First-principles data

Compound  Space group  Case  Method  Remark  Calculated VBM–CBM gap [eV]  measured
hcp platinum  No. 194  -  WC  -  0.00  Pt (phase not stated): band gap = 0 eV (a metal, no gap)
Mg2GaIn3O8  R-3m  -  HSE06@PBE  -  3.54  -
SrTi2GeO6  P4/mmm  -  r2SCAN  -  2.36  -
InGa$_{5}$N$_{6}$  No. 156  under biaxial strain of +3% in the (0001) plane, other dimensions fixed  HSE06@PBE  -  1.76  -
tin(II) telluride  No. 166  -  rev-vdW-DF2  -  0.00  SnTe (Fm-3m): band gap = 0.18 eV
In$_{6}$As$_{5}$N  No. 157  -  rSCAN  -  0.00  -
PbSnSeTe  P3m1  -  r2SCAN  -  0.45  -
GaAlN2  P2/m  -  PBEsol  -  1.69  -
Sn$_{4}$CuAu$_{3}$  No. 164  +1% (0001) biaxial strain  PBE+D3  -  0.00  -
spinel cadmium indate  No. 227  +2.4% (001) biaxial strain  HSE06@PBE  -  2.15  -
K2TaNbO6  R3m  at 6 GPa  PBEsol  -  1.86  KTa0.5Nb0.5O3 (alloy) at ambient pressure: band gap = 3.6 eV
paraelectric cesium dihydrogen phosphate  -  -0.75% (001) biaxial strain  HSE06@PBE  -  6.92  -
CsRbPb$_{2}$Br$_{6}$  No. 123  -  r2SCAN  -  1.93  -
Ge2BiSbTe5  Cm  -2.25% biaxial strain in the (001) plane, other dimensions held  PBEsol  -  0.00  -
NiSn  Pm-3m  -  PBEsol  -  0.00  -
MoWSSe$_{3}$  No. 156  -  rev-vdW-DF2  -  0.78  -
rock-salt VC  Fm-3m  -1% biaxial strain in the (001) plane  LDA (VWN)  -  0.00  unstrained VC (NaCl type, Fm-3m): band gap = 0 eV (a metal, no gap)
Mo$_{3}$SnS$_{5}$Se$_{3}$  No. 156  -  PBE+D3(BJ)  doubtful: the gap is so narrow that the bands may be crossed or inverted  0.10  -
Tl3NbSe4  I-43m  on the lattice of Tl3VSe4  HSE06  -  2.70  -
NbVO$_{5}$  No. 8  -  PBEsol  -  1.66  -
Sn$_{3}$Si$_{3}$C$_{4}$Ge$_{2}$  No. 156  -  r²SCAN+rVV10  -  0.00  -
GeSi$_{4}$  No. 166  [1$\bar{1}$00] axis strained uniaxially by +1.5%  PBE0  -  1.69  Si0.8Ge0.2 (alloy, amorphous): optical gap = 1.62 eV (film, hydrogenated (a-Si1-xGex:H), glow discharge)
matlockite-type calcium hydride bromide  -  -1% (001) biaxial strain  PBE+D3(BJ)  -  3.94  -
stishovite (silica)  No. 136  under uniaxial strain of -3.6% in the [110] direction, other dimensions fixed  GW (G₀W₀@LDA)  -  8.53  unstrained SiO2 (P42/mnm): optical gap = 8.75 eV (single crystal, 290 K, optical absorption threshold)